Calculated properties

Calculations on CoCuAl2 (space group Cmme) with HSE yield a theoretical electronic band gap of 0.00 eV.
With HSE, we obtain for the (100) surface of Fe3Pt2Ni (space group C2/m) (19.2 Å film) a theoretical electronic band gap of 0.00 eV.
With HISS, we obtain for zirconium(IV) nitride(11-20) (space group R-3m) (thickness t = 6.8 Å) a theoretical electronic band gap of 2.63 eV. Experiment gives bulk Zr3N4 (cubic Th3P4 type, I-43d) a band gap of 1.6 eV (direct; spectroscopy combined with theory, soft X-ray spectroscopy).
With evGW0@PBEsol, we obtain for antimony oxysulfide (space group Cmc2_1) a theoretical electronic band gap of 1.01 eV.
Calculations on BeCu2Cl4 (space group I-42m) with M06-SX yield a theoretical electronic band gap of 4.40 eV.
With r²SCAN, we obtain for HfCoGe2(101) (space group P4/nmm) (thickness t = 10.4 Å) a theoretical electronic band gap of 0.00 eV.
With r²SCAN, we obtain for Mg2LaZn2Sn2(11-20) (space group R-3m) (thickness t = 4.7 Å) a theoretical electronic band gap of 0.00 eV.
Calculations on the (001) surface of CsAlSe2 (space group C2/c) (16.6 Å film) with HSE yield a theoretical electronic band gap of 3.53 eV.
With GGA-PBEsol, we obtain for La8PdSn2(001) (space group C2/m) (thickness t = 12.9 Å) a theoretical electronic band gap of 0.00 eV.
Calculations on HgPF6Br (space group P1) with HSE12+SOC yield a theoretical electronic band gap of 3.63 eV.
Calculations on V3PtN (space group C2/m) with HSE03 yield a theoretical electronic band gap of 0.00 eV.
With HSE, we obtain for the (001) surface of Sr4Ag (space group I4/m) (6.0 Å film) a theoretical electronic band gap of 0.00 eV.
With HSE, we obtain for Au6Cu5(001) (space group Immm) (thickness t = 11.8 Å) a theoretical electronic band gap of 0.00 eV.
With DFT-LDA, we obtain for BaPbO2 (space group Pmc2_1) a theoretical electronic band gap of 1.66 eV.
With MS1, we obtain for Nb2Mn3Al (space group P63/mmc) a theoretical electronic band gap of 0.00 eV.
Calculations on an isolated sheet of AsP5 (space group Cm) (3-layer stack) with sX-LDA yield a theoretical electronic band gap of 0.79 eV.
Calculations on W6CoNi3Al6 (space group P-6) with HSE yield a theoretical electronic band gap of 0.00 eV.
With r2SCAN+D4, we obtain for hexagonal cadmium selenide(10-10) (thickness t = 3.7 Å) a theoretical electronic band gap of 2.12 eV. When bulk CdSe (α, P63mc) is measured, the band gap is 1.74 eV (298 K).
Calculations on a (001) film of Ca3InGa (about 8 Å thick ({110} on the underlying tetragonal axes), with Y for the outermost Ca) with MS-B86bl yield a theoretical electronic band gap of 0.00 eV.
With HSE, we obtain for Ge2TeSe4S2 (space group Cm) (remark: doubtful) a theoretical electronic band gap of 0.33 eV.
With HSE06+D3(BJ), we obtain for ordered Ta0.75Nb0.25S2 (space group R-3m) a theoretical electronic band gap of 0.00 eV.
With HSE, we obtain for barium triselenide(001) (space group Cmcm) (thickness t = 8.8 Å) a theoretical electronic band gap of 1.50 eV. In the lab, bulk BaSe3 (P-421m) shows a band gap of 1.6 eV (powder, optical absorption edge).
Calculations on calcium metavanadate(001) (space group C2/c) (thickness t = 11.1 Å) with r²SCAN yield a theoretical electronic band gap of 3.01 eV.
With HSE, we obtain for LaIrPdGa2(100) (space group P4/nmm) (thickness t = 8.5 Å) a theoretical electronic band gap of 0.00 eV.